{"formula": "CoAu2Cu", "sg": "C2/m", "case": "at 12 GPa", "xc": "DFT-PBEsol", "net spin moment [Bohr magnetons per atom]": 0.41}
{"formula": "antiperovskite Mn₃GaC", "sg": "Pm-3m, cubic", "case": "ISPIN = 1", "xc": "WC", "electronic density of states near the Fermi level (within about 0.4 eV) [states/eV per atom]": 1.528}
{"formula": "cubic perovskite PbSnO3", "sg": "Pm-3m", "xc": "optB88-vdW", "Voigt-Reuss-Hill Poisson ratio ν_VRH": 0.248, "polycrystalline longitudinal elastic wave velocity vl [km/s]": 5.283, "speed of sound (shear waves, polycrystal) [km/s]": 3.057, "θD^el [K]": 415.5}
{"formula": "ordered Cd₀.₂Hg₀.₄Zn₀.₄Te", "sg": "Imm2, orthorhombic", "case": "+1.5% [100] uniaxial strain", "xc": "DFT-r2SCAN", "E_strained − E_unstrained [meV/atom]": 1.077, "σ_uniaxial (tensile > 0) [GPa]": 0.702}
{"formula": "NbWS4", "sg": "P-6m2", "case": "+2% biaxial strain in the (0001) plane", "xc": "PBE+D3(BJ)", "average volume per atom [Å^3/atom]": 18.6}
{"formula": "LaOs₃Si₂", "sg": "P6/mmm, hexagonal", "xc": "LAK", "remark": "doubtful", "electronic density of states near the Fermi level (within about 0.2 eV) [states/eV per atom]": 0.753}
{"formula": "PtTe₂", "sg": "P-3m1, trigonal", "case": "at 4.5 GPa", "xc": "DFT (LDA)", "average volume per atom [Å^3/atom]": 22.6, "experimental value": "PtTe2 (P-3m1) at ambient pressure: volume 24.43 Å³/atom (diffraction)"}
{"formula": "LaLuO₃", "sg": "Pnma, orthorhombic", "xc": "DFT (LDA)", "a [Å]": 5.897, "cell parameter along the b axis [Å]": 8.202, "c lattice constant [Å]": 5.721, "volumetric mass density [g cm⁻³]": 8.686, "average distance from each atom to its closest neighbor [Å]": 2.197}